Nb3MoN3 [Immm]
functional: SevenNet-l3i5 (machine-learned potential)
remark: without LO-TO splitting
highest Γ-point phonon frequency: 476 cm⁻¹

intermetallic NbNi3 [#194]
functional: OFR2
remark: doubtful: it includes the strain energy of another functional's geometry
ΔE relative to P21/m: 12.74 meV per atom

NbSbTe [#129], keeping the PuSbTe lattice
functional: LDA (VWN)
D(E) averaged from about 0.2 eV below to about 0.2 eV above EF: 1.091 states/eV per atom

tantalum vanadium oxide TaV3O8 [#148], keeping the TaIr3O8 lattice
functional: DFT (r2SCAN)
average nearest-neighbor distance: 2.003 angstrom
average distance from the V site to its 6 nearest neighbors: 2.010 angstrom

aluminum telluride Al2Te3 [#109]
functional: DFT (r2SCAN)
atomic volume: 35.9 Å³ per atom

titanium cobalt rhodium silicide TiCoRhSi [#65], -1% isotropic strain within the (001) plane
functional: r2SCAN+rVV10
D(E) averaged from about 0.4 eV below to about 0.4 eV above EF: 0.615 states/eV per atom

PAt3 [#148], -0.75% isotropic strain within the (0001) plane
functional: PET-MAD-S 1.6+D3(BJ) (machine-learned potential)
remark: doubtful: it relaxed to a cell whose proportions differ from the given one's by over 8%
E_strained − E_unstrained: 0.334 meV per atom
average in-plane stress (tensile positive): -0.181 GPa

Zr4GaB [P4/mcc]
functional: DFT (LDA)
D(E) averaged from about 0.4 eV below to about 0.4 eV above EF: 1.033 states/eV per atom

SnAt2 [#166]
functional: rVV10
compression modulus: 18 GPa

Mg2FeH6 [Fm-3m]
functional: PBE0
theoretical minimum direct energy gap: 4.658 eV

ordered CdS0.25Te0.75 [#215]
functional: TASK
average electron effective mass: 0.15 mₑ

GeC [#156], P = 20 GPa
functional: DFT-PBEsol
atomic volume: 11.0 Å³ per atom

lithium lutetium rhodium antimonide LiLuRhSb [#216]
functional: DFT (r2SCAN)
average electron effective mass: 0.32 mₑ

sodium lithium zinc sulfide NaLiZnS2 [#119]
functional: hybrid DFT (HSE06)
ΔEf: -1.12 eV per atom

Rb2K2AgAuP2 [Pm], -1.5% biaxial strain in the (010) plane
functional: DFT (r2SCAN)
theoretical minimum direct energy gap: 1.271 eV

Al3Sb2Se [#71], keeping the Sc3Sb2Se lattice
functional: DFT (r2SCAN)
theoretical electronic band gap: 0.00 eV

CrSb2 [Pnn2], +1% uniaxial strain along [100]
functional: DFT-PBEsol
longest center-to-vertex distance in the Cr coordination polyhedron: 2.692 angstrom
mean ε_trans: -0.331 %

Hg2Zn2Se3Te [#5]
functional: Stillinger-Weber (force field)
Hill shear modulus: 23.89 GPa
VRH-averaged elastic modulus E: 63.20 GPa
νH: 0.323
vL (polycrystal): 3.620 km/s
transverse sound velocity vt of the polycrystalline aggregate: 1.852 km/s
elastic Debye temperature θD: 206.6 K

C8H32B6CrO2 [#14], P = 6 GPa
functional: TASK
remark: not the ground state; doubtful: the run may have ended in a false, metastable or unconverged electronic or spin state
direction-averaged hole mass mh (harmonic mean): 8.148 mₑ
largest atomic spin magnetic moment: 2.106 μB

TaN [P63/mmc]
functional: rSCAN
D(E) averaged from about 0.2 eV below to about 0.2 eV above EF: 0.443 states/eV per atom

intermetallic Pt4MgGa5 [#8], uniaxial strain ε = -1% along [001]
functional: HSEsol
atomic volume: 16.1 Å³ per atom

CO2 [#62], P = 2 GPa
functional: r2SCAN+D3(BJ)
remark: without LO-TO splitting
highest Γ-point phonon frequency: 2428 cm⁻¹
measured: CO2 (alpha-CO2 (cubic), Pa-3): highest zone-centre phonon 2344 cm⁻¹ (film, 65 K, infrared transmission spectroscopy)

AlSn [P-6m2]
functional: DFT (r2SCAN)
ΔEf: 0.27 eV per atom

Y3ScGeBiSe2 [#6], keeping the Y3ScGeBiTe2 lattice
functional: DFT-PBEsol
D(E) averaged from about 0.2 eV below to about 0.2 eV above EF: 0.317 states/eV per atom

intermetallic CeLi2In [#123], ordered P4/mmm structure with 67% unlike-atom pairs
functional: MS-PBEl
D(E) averaged from about 0.4 eV below to about 0.4 eV above EF: 1.125 states/eV per atom
spin polarization near the Fermi level: 42.07 %
largest atomic spin magnetic moment: 1.018 μB

ordered GaI0.5Br0.5 [#12]
functional: HSE06+D3
unit-cell edge length a: 8.924 angstrom
b: 4.623 angstrom
cell parameter along the c axis: 14.34 angstrom
density: 4.016 g/cm³
average nearest-neighbor distance: 2.563 angstrom
interaxial angle β in the conventional cell: 104.5 deg

RbYIn2Br6 [R3], +1.6% biaxial strain in the (10-10) plane
functional: revPBE0
theoretical minimum direct energy gap: 4.960 eV

Sb2SSeTe [#12]
functional: PBEsol+D3
ΔEf: -0.30 eV per atom

intermetallic FeRhPdGa [#216]
functional: DFT-PBEsol
ΔEf: -0.34 eV per atom

CsAlAsH [#156]
functional: hybrid DFT (HSE06)
unit-cell edge length a: 4.145 angstrom
cell parameter along the c axis: 6.680 angstrom
density: 3.940 g/cm³
average nearest-neighbor distance: 2.152 angstrom
minimum first-shell coordination distance d_min of As: 2.506 angstrom
longest center-to-vertex distance in the As coordination polyhedron: 2.506 angstrom

ordered Fe3Sn0.5Si0.5 [#123], +3.6% axial strain along [110] at fixed cross-section
functional: DFT-PBEsol
remark: doubtful
E_strained − E_unstrained: 10.34 meV per atom

Nb2Si2CGe3 [#35]
functional: MS-B86bl
remark: doubtful: it includes the strain energy of another functional's geometry
ΔEf: 0.28 eV per atom